crystal & symmetry & theory & V/N [Å³ per atom] & expt. \\
\hline
NiVN & P4/nmm & r²SCAN & 9 & - \\
tetragonal FeMnPt2 & I4/mmm & r²SCAN & 14 & - \\
monoclinic MoO6Sr3 & P2_1/c & r²SCAN & 15 & - \\
hexagonal KPdSe & P6_3/mmc & r²SCAN & 26 & - \\
hexagonal AuBiSr & P6_3mc & PBE & 30 & AuBiSr (P63/mmc): volume = 28.80 Å³/atom (diffraction) \\
ZnAlPSe & Pbam & r²SCAN & 22 & - \\
monoclinic BiTe2Tl & C2/m & r²SCAN+rVV10 & 34 & - \\
hexagonal Al3Ti2Zr3 & P6_3/mcm & r²SCAN & 19 & - \\
NbSiSe & P4/nmm & r²SCAN+rVV10 & 18 & - \\
hexagonal Al4CaTh & P6/mmm & r²SCAN & 24 & - \\
ilmenite BiNaO3 & R-3 & r²SCAN+rVV10 & 14 & volume = 14.31 Å³/atom (diffraction) \\
monoclinic F3O3PTh & Pc & r²SCAN & 15 & - \\
cubic N2TiV & Fd-3m & r²SCAN & 9 & - \\
rhombohedral Ac2Br2Ge & R-3m & r²SCAN+rVV10 & 37 & - \\
tetragonal AgKSe & P4/nmm & r²SCAN & 26 & volume = 25.84 Å³/atom (diffraction) \\
monoclinic Ca2Ir2Si & C2/c & r²SCAN & 20 & volume = 20.21 Å³/atom (diffraction) \\
rhombohedral Al3La2Zn & R-3m & r²SCAN & 22 & - \\
In4PbBi5 & P3m1 & r²SCAN & 39 & - \\
trigonal Fe2Mn3Se6 & P31m & r²SCAN & 25 & - \\
orthorhombic INbO2 & Pnma & r²SCAN & 20 & - \\
K2WO4 & C2/m & PBE & 19 & volume = 18.36 Å³/atom (diffraction) \\
Cd2Ni3F12 & R-3 & r²SCAN+U & 12 & - \\
rhombohedral F6KRb2Sc & R3 & r²SCAN & 19 & F6KRb2Sc (P21/c): volume = 18.17 Å³/atom (150 K, diffraction) \\
hexagonal Al3BHf5 & P6_3/mcm & r²SCAN & 18 & - \\